Simulation summary

hybrid DFT (HSE06) predicts that Ba3Sr2CaPd3Ag3 in C2 (under biaxial strain of -2% in the (100) plane) has a volume of 31 Å³ per atom.

r2SCAN+D3(BJ) predicts that the cadmium selenide CdSe in R-3m has a volume of 31 Å³ per atom. Measurements on CdSe (P63mc) find a volume of 28.05 Å³/atom (diffraction).

r2SCAN+D3(BJ) gives Zr3S3Se2Te in P3m1 (under biaxial strain of +1.6% in the (0001) plane) a volume of 25 Å³ per atom.

DFT (PBEsol) gives NaBaAgSnS4 in I-4 a volume of 25 Å³ per atom.